Calculated properties

GLLB-SC gives NbO4Sc (P-4m2) (under an applied pressure of 6 GPa) a calculated band gap of 4.00 eV. As measured, NbO4Sc (monoclinic wolframite-type, P2/c) at ambient pressure has a band gap of 4.8 eV (powder, UV-vis diffuse reflectance). DFT-PBE predicts that MoSi4Ti2Zr (C2/m) has a formation energy from the elements of -0.53 eV/atom. DFT-PBEsol gives F6InY (P4/mmm) ((110) plane strained biaxially by +0.75%) a volume of 19.2 Å³/atom. rSCAN gives Co3Ge4Pt (Pm) (remark: doubtful) a D(E) averaged from about 0.2 eV below to about 0.2 eV above EF of 0.416 states/eV per atom. DFT-PBEsol predicts that an isolated sheet of HgPbSe2 (in-plane strain: -1.5%, biaxial) has a calculated min. direct gap of 0.473 eV. DFT (LDA) gives ordered In0.5Al0.5As0.5Sb0.5 (P3m1) a wavenumber of the lowest-lying optical phonon at the Brillouin zone centre (negative if imaginary) of 42.94 cm⁻¹. MACE-MPA-0 (machine-learned potential) gives awaruite (FeNi3) a K0 of 212 GPa. DFT (LDA) gives Mo3NbW2 (C2/m) ((001) plane strained biaxially by +0.8%) a volume of 15.6 Å³/atom.